Simulation summary

At the mBEEF level, tetragonal CuAl3As2Se2 (P-4m2) shows a calculated E_g^dir of 1.554 eV.
At the GW (G₀W₀@r2SCAN) level, monoclinic InGaN2 (Cm) shows a calculated bandgap energy of 1.36 eV. As measured, In0.5Ga0.5N (alloy, wurtzite, P63mc) has a band gap of 1.75 eV (film, 295 K, optical absorption).
At the BLYP level, rhombohedral LaAuO2 (R-3m) ((0001) plane strained biaxially by +1.5%) shows a lowest optical-branch frequency at the BZ center (negative for an imaginary mode) of 75.33 1/cm.
At the optB88-vdW level, rhombohedral Ge3Si3C2 (R3m) (remark: doubtful: it includes the strain energy of another functional's geometry) shows an enthalpy of formation of 0.47 eV atom⁻¹.
At the LDA level, tetragonal Cu2CoHfSe4 (I-42m) shows a magnetic moment per atom of 0.00 Bohr magnetons per atom.
According to MACE-MPA-0 (machine-learned potential), La2Hf2O7 (C2/m) has an enthalpy of formation of -3.65 eV atom⁻¹.
According to HSEsol, NiPd3Zn4As4 (P-43m) (remark: doubtful) has a ΔE_mix vs. F-43m NiZnAs and F-43m PdZnAs of -7.084 meV per atom.
At the HSE06 level, orthorhombic Ga2Te3 (gallium(III) telluride) (Imm2) shows a calculated E_g^dir of 1.157 eV.